Computed values

## wurtzite AlN (space group P63mc)
PBE0 results
calculated band gap: 6.46 eV
measured: band gap = 5.9 eV

## Ga5AlN6 (space group Cm, #8), -3.6% uniaxial deformation along [010], cell otherwise fixed
HSE06@PBE results
calculated band gap: 3.40 eV

## NaZnHBr2 (space group Pmmm), on the lattice of NaZnHCl2
GGA-PBEsol results
calculated band gap: 1.21 eV

## SrPbTa2O6 (space group Fm-3m, #225)
GGA-PBE results
calculated band gap: 0.00 eV

## antifluorite Mg2Ge, with the lattice vectors of Mg2Si
PBE0 results
calculated band gap: 1.17 eV
measured: unstrained Mg2Ge (Fm-3m): band gap = 0.57 eV (optical indirect gap)

## IrCu2In (space group R3m, #160), external pressure of 2.5 GPa
LAK results
calculated band gap: 0.00 eV

## GeSiN2O (space group Cm, #8), -1.5% biaxial strain in (001), no Poisson relaxation
HSE06@PBE results
calculated band gap: 5.38 eV

## AgCoO2 (space group R-3m, #166), strained +4.5% in shear between [0001] and [11-20]
r²SCAN results
calculated band gap: 1.06 eV

## MgZnSnO4 (space group Imma, #74), external pressure of 1.5 GPa
HSE06@PBE results
calculated band gap: 3.38 eV

## ordered Ga0.5Al0.5N (space group P3m1, #156), biaxial ε_∥ = +1.6%, (0001) plane
HSE06@PBE results
calculated band gap: 3.82 eV

## AuCr2RuO4 (space group C2/m, #12)
HSE results
remark: not the ground state
calculated band gap: 0.00 eV

## ZrNb3N4 (space group R-3m, #166), external pressure of 4 GPa
GGA-PBE results
calculated band gap: 0.00 eV

## ZnCo2Te4 (space group Fd-3m, #227)
SCAN results
calculated band gap: 0.00 eV

## TlSe-type TlInS2 (space group I4/mcm)
HSE06@PBE results
calculated band gap: 1.42 eV
measured: TlInS2 (C2/c): band gap = 2.2 eV (indirect)

## 2H-BaMnO3 (space group P6_3/mmc, #194), ferromagnetic order
LAK results
calculated band gap: 1.59 eV

## Sn2ZrTiO6 (space group Pmm2)
HSE results
calculated band gap: 2.35 eV